First-principles data

- HfPtRhIn in F-43m, No. 216: SevenNet-0 (machine-learned potential) mean atomic volume 18 Å³ per atom
- SrCaO2 in I41/amd: HSE06 calculated smallest valence-to-conduction band gap at the same k-point 5.016 eV
- ω-Nb in P6/mmm, No. 191: PET-OMat-S (machine-learned potential) lowest q = 0 optical phonon frequency ν_opt (minus sign if imaginary) -169.4 1/cm
- TiO2 in Pna2_1, No. 33, ε_[010] = +1%, uniaxial: r²SCAN ΔE vs. the undeformed cell 0.278 meV/atom, axial stress under uniaxial loading (tensile positive) 0.374 GPa
- SrScZn2Ga2 in P-3m1, No. 164: PBEsol density of states within about 0.2 eV of the Fermi energy 0.423 states/eV per atom, arithmetic mean of the Voigt and Reuss shear moduli 45.68 GPa, Young's modulus (Voigt–Reuss–Hill average) 110.0 GPa, elastic tensor component C11 156.8 GPa, elastic tensor component C12 34.08 GPa, elastic tensor component C13 26.59 GPa
- V4Co4SiGe3 in P-43m, at 4 GPa: r²SCAN lowest q = 0 optical phonon frequency ν_opt (minus sign if imaginary) 157.6 1/cm
- half-Heusler TiPdSn in F-43m, No. 216: r²SCAN (remark: without LO-TO splitting) highest phonon wavenumber at q = 0 (without LO–TO splitting) 219 1/cm
- Ag2AsGaO4 in P-3m1, No. 164: WC (remark: doubtful: it includes the strain energy of another functional's geometry) ΔE_f -0.9 eV atom⁻¹
- trigonal Se, biaxial ε_∥ = -1%, (10-10) plane: rev-vdW-DF2 ΔE vs. the undeformed cell 1.005 meV/atom, average in-plane normal stress (+ tensile, − compressive) -0.601 GPa
- KTlPb2Cl6 in R3: LDA (remark: doubtful: it relaxed to a cell whose proportions differ from the given one's by over 8%) mean atomic volume 30 Å³ per atom
- K2AcLaTe4 in P2/m: PBEsol transverse sound velocity v_t of the polycrystalline aggregate 1.708 km/s, Debye temperature from elastic wave velocities 166.8 K
- GaAl2B2As5 in R3m, No. 160: LDA mean atomic volume 19 Å³ per atom
- Ba2SrCaBi2Br2 in R3m, No. 160: PET-MAD-S 1.6 (machine-learned potential) transverse sound velocity v_t of the polycrystalline aggregate 1.597 km/s, Debye temperature from elastic wave velocities 153.7 K
- Ca2Au4ZnGaIn2 in C222, No. 21, keeping the Ba2Au4ZnGaIn2 lattice: MACE-MPA-0 (machine-learned potential) (remark: without LO-TO splitting) highest phonon wavenumber at q = 0 (without LO–TO splitting) 138 1/cm
- Cs4Pt2S2TeSe in Cm, No. 8, at p = 8 GPa: r²SCAN static k value 8
- PtNi7 in Fm-3m, No. 225: r²SCAN length of lattice vector a 7.118 Å, D_calc 11.16 g/cm^3, mean nearest-neighbour (NN) spacing 2.517 Å
- HfTiGe4 in Amm2, No. 38, biaxial ε_∥ = -1.2%, (001) plane: PBEsol (remark: without LO-TO splitting) highest phonon wavenumber at q = 0 (without LO–TO splitting) 275 1/cm
- SrPd4In in F-43m: rev-vdW-DF2 ΔE_f -0.5 eV atom⁻¹
- SrLa2SnO6 in R3: r²SCAN hole eff. mass (directional harmonic avg.) 1.639 m0
- SrIrCuZn in R3m: PET-OMAD-S (machine-learned potential) ΔE_f -0.2 eV atom⁻¹
- Mg2Cd2TeS3 in Cm, No. 8: r²SCAN ΔE_f -1.1 eV atom⁻¹
- ZrRh2Li in P4/mmm, No. 123: HSE12 lowest q = 0 optical phonon frequency ν_opt (minus sign if imaginary) 132.2 1/cm
- Mg3ZnSeTe3 in Cm, No. 8, biaxial ε_∥ = +0.75%, (100) plane: PBEsol lowest q = 0 optical phonon frequency ν_opt (minus sign if imaginary) 38.33 1/cm
- Hg4SSe3 in P-4m2, No. 115: Stillinger-Weber (force field) K_0 55 GPa
- Ge2C in I-4m2, No. 119: PBEsol lowest q = 0 optical phonon frequency ν_opt (minus sign if imaginary) 86.62 1/cm
- NiGa in Cmcm, on the lattice of NbGa: r²SCAN lowest q = 0 optical phonon frequency ν_opt (minus sign if imaginary) 49.40 1/cm
- HfOHI in R-3m, No. 166: HSE06+D3(BJ) calculated energy band gap 3.1 eV
- Al2O3 in R-3, No. 148: r²SCAN (remark: without LO-TO splitting) highest phonon wavenumber at q = 0 (without LO–TO splitting) 755 1/cm; vs experimental value: Al2O3 (corundum, R-3c): highest zone-centre phonon = 751 cm⁻¹ (ceramic, Raman backscattering)
- Ti4NbCo5 in P4/mmm, No. 123: r²SCAN total magnetic moment per atom 0.4 Bohr magnetons per atom
- La2SeO5 in Aem2, No. 39: r²SCAN lowest q = 0 optical phonon frequency ν_opt (minus sign if imaginary) -47.95 1/cm, average high-frequency dielectric constant 3.704, long-wavelength index of refraction (isotropic average) 1.925
- rutile SnO2 in P42/mnm: r2SCAN+D3(BJ) mean atomic volume 12 Å³ per atom; vs experimental value: volume = 11.92 Å³/atom (diffraction)
- WAlS4 in Cmmm, No. 65, +3.6% shear deformation between [100] and [001]: optB88-vdW density of states within about 0.2 eV of the Fermi energy 0.602 states/eV per atom, ΔE vs. the undeformed cell 4.800 meV/atom, shear stress σ_s 2.200 GPa